Calculations on Sr2Cu2SiGe in Pmm2 (+1% biaxial strain in the (001) plane) with PBE yield a density of states within about 0.2 eV of the Fermi energy of 0.543 states/eV per atom.
Calculations on wurtzite AlP in P63mc with PBE+D4 yield a cell volume per atom of 20.3 A^3/atom.
With r2SCAN, we obtain for Sn2ZrTiO6 in P4/mmm a calculated lowest direct bandgap of 1.398 eV.
With PBEsol, we obtain for AuScO2 in P63/mmc (+3% biaxial strain in the (0001) plane) a calculated lowest direct bandgap of 2.028 eV.
With PBE, we obtain for YSc2N3 in P-3m1 (+2% uniaxial strain along [0001], other dimensions held) (remark: without LO-TO splitting) a top zone-centre optical mode of 589 cm-1.
With SevenNet-l3i5 (machine-learned potential), we obtain for PdNi3Si4 in Pmc21 a cell volume per atom of 13.0 A^3/atom.
Calculations on Cl2 Mn1 Na4 Te2 in I4/mmm with PBE (remark: not the ground state) yield a formation energy per atom of -1.00 eV/atom.
With rev-vdW-DF2, we obtain for Al3 B5 N8 in Pmm2 a unit-cell parameter a of 2.706 angstrom, a cell parameter along the b axis of 6.296 angstrom, a lattice parameter c of 9.707 angstrom, a theoretical density of 2.481 g/cm^3, an average distance from each atom to its closest neighbor of 1.527 angstrom and a shortest Al–neighbor distance in the first coordination shell of 1.696 angstrom.
Calculations on CsRbFe4As4 in Cmmm with PET-OMat-S (machine-learned potential) yield a cell volume per atom of 21.8 A^3/atom.
Calculations on Hg3 Pb3 S1 Te5 in Pmmm with SCAN (remark: doubtful) yield a density of states within about 0.4 eV of the Fermi energy of 0.329 states/eV per atom.
Calculations on Mo1 S8 Sn2 V1 in C2/m with LDA yield a density of states within about 0.4 eV of the Fermi energy of 0.499 states/eV per atom.
When unstrained IrMn (P4/mmm) is measured, the volume is 13.53 Å³/atom (diffraction). Calculations on IrMn in P4/mmm (-1.2% biaxial strain in the (001) plane) with SCAN yield a cell volume per atom of 12.8 A^3/atom.
With PBE, we obtain for a freestanding sheet of antimony(III) telluride (Sb2Te3) an electron band mass of 0.10 mₑ.
With TASK, we obtain for Al1 Ga1 In1 O6 Sc1 in Cm (+1.6% uniaxial strain along [010]) an electron band mass of 0.41 mₑ.
With vdW-DF-cx, we obtain for In4 Mg1 O8 Zn1 in F-43m (remark: doubtful: it includes the strain energy of another functional's geometry) a formation energy per atom of -1.85 eV/atom.
With r2SCAN, we obtain for TaBSn2 in P3m1 a minimum optical phonon frequency ω_min at the Γ point (imaginary modes negative) of 77.37 cm-1.